Computed values

Q: What does HSE give for AuPO$_4$ (C2/c)?
A: The unit-cell edge length a is 7.674 angstrom, the lattice parameter b is 6.029 angstrom and the unit cell dimension c is 7.703 angstrom.

Task: estimate the GGA-PBEsol result for a N substitutional on B (N$_\text{B}$) in τ-Al$_3$Co$_{20}$B$_6$ (sublattice concentration 1/6).
Answer: unit-cell edge length a 10.31 angstrom, ⟨d$_{NN}$⟩ (dopant site, 8-fold coordination) 2.024 angstrom and relative variation of the volume per atom -0.520 %

Task: estimate the r²SCAN result for CuCsC$_2$ (P4$_2$/mmc).
Answer: unit-cell edge length a 4.906 angstrom and unit cell dimension c 9.302 angstrom
Experimentally, CuCsC2 (P42/mmc) has a = 4.941 Å (X-ray powder diffraction).

Task: estimate the GGA-PBEsol result for Mo substituting for Hf in Hf2MnCo3 (P63/mmc) (1 in 12) (remark: not the ground state).
Answer: unit-cell edge length a 4.818 angstrom, unit cell dimension c 7.741 angstrom, ⟨d$_{NN}$⟩ (dopant site, 16-fold coordination) 2.809 angstrom and relative variation of the volume per atom -0.811 %

Task: estimate the r2SCAN+rVV10 result for Au substituting for B (site 1 of 2) in BN (P-6m2) (5.56% Au).
Answer: unit-cell edge length a 2.515 angstrom, unit cell dimension c 6.980 angstrom, ⟨d$_{NN}$⟩ (dopant site, 3-fold coordination) 2.111 angstrom and relative variation of the volume per atom 8.532 %

Q: What does r²SCAN give for a Te substitutional on P (Te$_\text{P}$) in chalcopyrite ZnGeP$_2$ (sublattice concentration 1/16)?
A: The unit-cell edge length a is 5.500 angstrom, the unit cell dimension c is 10.82 angstrom, the ⟨d$_{NN}$⟩ (dopant site, 4-fold coordination) is 2.642 angstrom and the relative variation of the volume per atom is 2.764 %.

Task: estimate the r²SCAN result for ZnHg$_6$Se$_3$Te$_4$ (Cm).
Answer: unit-cell edge length a 7.760 angstrom, lattice parameter b 4.480 angstrom and unit cell dimension c 25.84 angstrom

Task: estimate the r²SCAN result for an Y substitutional on Sr (Y$_\text{Sr}$) (site 3 of 3) in Ti$_8$Sr$_7$BaO$_{24}$ (Pm$\bar{3}$m) (sublattice concentration 1/7).
Answer: unit-cell edge length a 7.834 angstrom and relative variation of the volume per atom -0.538 %

Task: estimate the r²SCAN result for Sc3SiTe2 (C2/m).
Answer: unit-cell edge length a 7.026 angstrom, lattice parameter b 12.16 angstrom, unit cell dimension c 7.117 angstrom, mass density 4.836 g/cc, mean nearest-neighbour distance 2.771 angstrom and conventional unit-cell parameter β 109.2 degrees

Task: estimate the GGA-PBEsol result for Pd$_8$Fe (I4/mmm).
Answer: unit-cell edge length a 8.187 angstrom and unit cell dimension c 3.840 angstrom

Q: What does r²SCAN give for a Fe substitutional on Ni (Fe$_\text{Ni}$) (site 1 of 2) in Cu$_3$Ni$_2$Co$_2$ (R3m) (x_Fe = 12.5%)?
A: The unit-cell edge length a is 2.488 angstrom, the unit cell dimension c is 43.14 angstrom, the ⟨d$_{NN}$⟩ (dopant site, 12-fold coordination) is 2.493 angstrom and the relative variation of the volume per atom is 0.498 %.

Q: What does HSE give for a two-dimensional (2D) nanosheet of ScOCl?
A: The unit-cell edge length a is 3.466 angstrom, the lattice parameter b is 3.952 angstrom and the thickness excluding van der Waals radii is 5.498 angstrom.

Q: What does r²SCAN give for an Al substitutional on Pt (Al$_\text{Pt}$) (site 2 of 2) in Cu$_7$Pt$_4$Rh (P$\bar{3}$m1) (x_Al = 6.25%)?
A: The unit-cell edge length a is 2.683 angstrom, the unit cell dimension c is 25.30 angstrom, the ⟨d$_{NN}$⟩ (dopant site, 12-fold coordination) is 2.656 angstrom and the relative variation of the volume per atom is -0.411 %.

Q: What does r²SCAN give for a Mo substitutional on Zr (Mo$_\text{Zr}$) (next to 3 N) in Zr$_3$CN (R3m) (sublattice concentration 1/21)?
A: The unit-cell edge length a is 3.298 angstrom, the unit cell dimension c is 23.71 angstrom, the ⟨d$_{NN}$⟩ (dopant site, 3-fold coordination) is 2.260 angstrom and the relative variation of the volume per atom is -1.549 %.

Task: estimate the r²SCAN result for Ag3Cu3P2S8 (P1).
Answer: unit-cell edge length a 6.263 angstrom, lattice parameter b 6.367 angstrom and unit cell dimension c 7.701 angstrom

Task: estimate the r²SCAN result for a Fe substitutional on In (Fe$_\text{In}$) (site 3 of 5) in In$_8$PAs$_7$ (Amm2) (sublattice concentration 1/16).
Answer: unit-cell edge length a 4.285 angstrom, lattice parameter b 17.11 angstrom, unit cell dimension c 12.08 angstrom, ⟨d$_{NN}$⟩ (dopant site, 4-fold coordination) 2.442 angstrom and relative variation of the volume per atom -1.554 %

Task: estimate the GGA-PBEsol result for cubic Laves phase Rh$_2$Yb.
Answer: unit-cell edge length a 7.408 angstrom
Measurements on it find a = 7.432 Å (powder X-ray diffraction).

Q: What does GGA-PBEsol give for a Mg substitutional on Cu (Mg$_\text{Cu}$) (site 1 of 2) in Cu$_3$BaO$_4$ (Cmmm) (sublattice concentration 1/12)?
A: The unit-cell edge length a is 5.512 angstrom, the lattice parameter b is 10.94 angstrom, the unit cell dimension c is 3.911 angstrom, the ⟨d$_{NN}$⟩ (dopant site, 4-fold coordination) is 1.963 angstrom and the relative variation of the volume per atom is 0.190 %.

Q: What does GGA-PBEsol give for O substituting for F (site 2 of 3) in Pd2F5 (P-1) (1 in 20)?
A: The unit-cell edge length a is 4.991 angstrom, the lattice parameter b is 5.836 angstrom, the unit cell dimension c is 7.005 angstrom, the ⟨d$_{NN}$⟩ (dopant site, 2-fold coordination) is 1.878 angstrom and the relative variation of the volume per atom is -1.203 %.

Task: estimate the rev-vdW-DF2 result for Pb$_2$Se$_3$ (C2/m).
Answer: unit-cell edge length a 7.678 angstrom, lattice parameter b 4.378 angstrom, unit cell dimension c 9.937 angstrom, mass density 7.202 g/cc, mean nearest-neighbour distance 2.758 angstrom and average distance d$_{avg}$ from Pb to the 6 nearest atoms 3.062 angstrom

Task: estimate the r²SCAN result for In$_3$NiPt$_2$La$_3$ (P31m).
Answer: unit-cell edge length a 7.688 angstrom and unit cell dimension c 4.124 angstrom

Task: estimate the r²SCAN result for Mn substituting for Fe (next to 9 Ni and 3 Pd) in Fe3CoPd2Ni6 (Pm) (1 in 6).
Answer: unit-cell edge length a 5.131 angstrom, lattice parameter b 3.578 angstrom, unit cell dimension c 8.062 angstrom, ⟨d$_{NN}$⟩ (dopant site, 12-fold coordination) 2.575 angstrom and relative variation of the volume per atom 0.469 %

Task: estimate the r²SCAN result for an Al substitutional on Ga (Al$_\text{Ga}$) in GaMg$_2$Ca$_3$ (C2/m) (sublattice concentration 1/6).
Answer: unit-cell edge length a 5.396 angstrom, lattice parameter b 16.31 angstrom, unit cell dimension c 7.800 angstrom, ⟨d$_{NN}$⟩ (dopant site, 14-fold coordination) 3.526 angstrom and relative variation of the volume per atom 0.396 %

Q: What does GGA-PBEsol give for PtCo$_5$Mn$_6$ (Immm)?
A: The unit-cell edge length a is 4.043 angstrom, the lattice parameter b is 5.738 angstrom and the unit cell dimension c is 12.11 angstrom.

Q: What does HSE give for S substituting for O (next to 1 Ti) in tetragonal BaTiO3 (P4mm) (8.33% S)?
A: The unit-cell edge length a is 3.971 angstrom, the unit cell dimension c is 4.363 angstrom, the mean distance between the dopant and the closest atom is 2.330 angstrom and the relative variation of the volume per atom is 6.985 %.

Q: What does r²SCAN give for In$_2$Ag$_4$B$_2$PSe$_7$ (P1) (dopants on mutually distant sites)?
A: The unit-cell edge length a is 8.309 angstrom, the lattice parameter b is 8.284 angstrom, the unit cell dimension c is 12.24 angstrom and the shortest P–P distance is 3.930 angstrom.

Task: estimate the r²SCAN result for a Ni substitutional on Si (Ni$_\text{Si}$) (4-fold site) in Pt$_2$ScSi$_2$ (P4/nmm) (sublattice concentration 1/16).
Answer: unit-cell edge length a 3.949 angstrom, unit cell dimension c 10.35 angstrom, ⟨d$_{NN}$⟩ (dopant site, 4-fold coordination) 2.487 angstrom and relative variation of the volume per atom -0.113 %

Q: What does GGA-PBEsol give for Sc substituting for Fe in L12 FePd3 (Pm-3m) (1 in 8)?
A: The unit-cell edge length a is 3.842 angstrom, the ⟨d$_{NN}$⟩ (dopant site, 12-fold coordination) is 2.756 angstrom and the relative variation of the volume per atom is 1.232 %.

Task: estimate the r²SCAN result for a Na substitutional on Al (Na$_\text{Al}$) in chalcopyrite AlCuTe$_2$ (sublattice concentration 1/8).
Answer: unit-cell edge length a 6.034 angstrom, unit cell dimension c 12.24 angstrom, ⟨d$_{NN}$⟩ (dopant site, 4-fold coordination) 2.897 angstrom and relative variation of the volume per atom 1.664 %

Task: estimate the r²SCAN result for an In substitutional on Ga (In$_\text{Ga}$) in Ga$_4$La$_3$Cl (I4/mcm) (sublattice concentration 1/16).
Answer: unit-cell edge length a 8.232 angstrom, unit cell dimension c 11.46 angstrom, ⟨d$_{NN}$⟩ (dopant site, 3-fold coordination) 2.754 angstrom and relative variation of the volume per atom 1.111 %

Task: estimate the GGA-PBEsol result for PrNaO$_2$ (I4$_1$/amd).
Answer: unit-cell edge length a 4.706 angstrom, unit cell dimension c 10.72 angstrom, mass density 5.480 g/cc, mean nearest-neighbour distance 2.362 angstrom and minimum interatomic distance 2.357 angstrom
Experimentally, it has a = 4.763, c = 10.966 Å (tetragonal α-LiFeO2 structure).

Q: What does r²SCAN give for Cd substituting for Zn (8-fold site) in Pd4Zn2SnGe (P4/mmm) (1 in 8)?
A: The unit-cell edge length a is 4.403 angstrom, the unit cell dimension c is 6.388 angstrom, the ⟨d$_{NN}$⟩ (dopant site, 8-fold coordination) is 2.749 angstrom and the relative variation of the volume per atom is 1.368 %.